CuAl5 intermetallic in C2/m, monoclinic by r²SCAN -> average Cu-site bond length (12 nearest neighbors) 2.770 Å
ZnCd3Zr4Bi4 intermetallic in I4mm, tetragonal by rev-vdW-DF2 -> electronic density of states near the Fermi level (within about 0.4 eV) 0.506 states/eV per atom
CuLi intermetallic in Pm-3m, cubic by LDA (remark: doubtful) -> mean carrier speed at the Fermi energy 9.167 10⁵ m/s
LuAuGe in P63mc, +1% uniaxial strain along [1-100] by PET-OMAD-S (machine-learned potential) -> strain energy 0.605 meV atom⁻¹, axial stress under uniaxial loading (tensile positive) 0.984 GPa
Co2CuAl intermetallic in Fmmm, orthorhombic by LDA -> theoretical E_gap 0.00 eV
Ag4SnSb in P4/mmm, +0.5% biaxial strain in the (110) plane by HSE (remark: doubtful: the k-mesh, or the interpolation on it, may be too coarse) -> minimum optical phonon frequency ω_min at the Γ point (imaginary modes negative) 43.70 cm-1
Cd4SSe3 in Pmn21, orthorhombic by HISS -> atomic volume 27.6 A^3/atom
scheelite VScO4 by PBEsol+U -> theoretical E_gap 2.66 eV [experiment: VScO4 (I41/amd): optical gap = 3.49 eV (77 K, lowest band of the luminescence excitation spectrum)]
calcium scandium sulfide Ca2ScS3 in P-3m1, trigonal, fixed Ca2YS3 cell by PET-OMat-S (machine-learned potential) (remark: without LO-TO splitting) -> highest Γ-point phonon frequency 282 cm-1
Zr2SSe2Te in Cm, -1.5% uniaxial strain along [010] by r²SCAN+D3(BJ) -> electronic density of states near the Fermi level (within about 0.2 eV) 0.080 states/eV per atom, strain energy 1.964 meV atom⁻¹, axial stress under uniaxial loading (tensile positive) -1.500 GPa
AuGeAs in R3m, rhombohedral, fixed AuSiAs cell by PBE0 -> theoretical E_gap 1.43 eV
ZrAuZn4 intermetallic in P6/mmm, hexagonal by SevenNet-l3i5 (machine-learned potential) -> minimum optical phonon frequency ω_min at the Γ point (imaginary modes negative) 52.79 cm-1
TiNb3 intermetallic in P4/mmm, tetragonal by HSE (remark: doubtful: it includes the strain energy of another functional's geometry) -> E_f 0.07 eV per atom
indium chloride InCl in Cmcm, orthorhombic, biaxially strained by +1.5% in the (001) plane by LDA -> atomic volume 25.9 A^3/atom [experiment: unstrained InCl (P213): volume = 29.56 Å³/atom (diffraction)]
strontium cadmium fluoride SrCd2F6 in P-31m, trigonal by SevenNet-0 (machine-learned potential) -> bulk modulus 59 GPa
CdAg2SiSSe3 in Cm, monoclinic by r²SCAN (remark: doubtful) -> hole eff. mass (directional harmonic avg.) 0.746 m_e
half-Heusler PtScSb by r²SCAN -> atomic volume 21.4 A^3/atom
ReWS3Te in P3m1, trigonal, under +3.38% shear between [0001] and [1-100] by BEEF-vdW -> electronic density of states near the Fermi level (within about 0.2 eV) 0.385 states/eV per atom, strain energy 0.354 meV atom⁻¹, τ 0.151 GPa
cesium lithium sulfide CsLiS in R-3m, rhombohedral by PET-OMAD-S (machine-learned potential) -> shear modulus (VRH average) 14.48 GPa, Young's modulus (Voigt–Reuss–Hill average) 33.58 GPa, C11 23.24 GPa, C12 7.09 GPa, C13 11.58 GPa, C33 54.93 GPa
Ca3GeO5 in P-43m, cubic by rigid-ion Morse (force field) -> shear modulus (VRH average) 21.57 GPa, Young's modulus (Voigt–Reuss–Hill average) 60.08 GPa, C11 107.8 GPa, C12 85.65 GPa, C44 33.60 GPa, Poisson's ratio (Voigt–Reuss–Hill average) 0.392
RuCoNiAl3 in P4mm, -1% biaxial strain in the (001) plane by r²SCAN -> length of lattice vector a 2.899 Å, c 8.573 Å, calculated density 6.905 g/cm3, mean nearest-neighbour (NN) spacing 2.486 Å, shortest Al–neighbor distance in the first coordination shell 2.452 Å, largest Al–ligand distance in the first coordination shell 2.942 Å
lithium radium antimonide Li4RaSb2 in R-3m, rhombohedral by HSE -> theoretical E_gap 1.02 eV
SnGe3Si6 in Imm2, orthorhombic, biaxially strained by +3% in the (100) plane by r²SCAN+rVV10 -> strain energy 22.72 meV atom⁻¹, direction-averaged in-plane stress σip (positive for tension) 5.274 GPa
TiRh5 in Cmmm, at 15 GPa by r²SCAN (remark: without LO-TO splitting) -> highest Γ-point phonon frequency 287 cm-1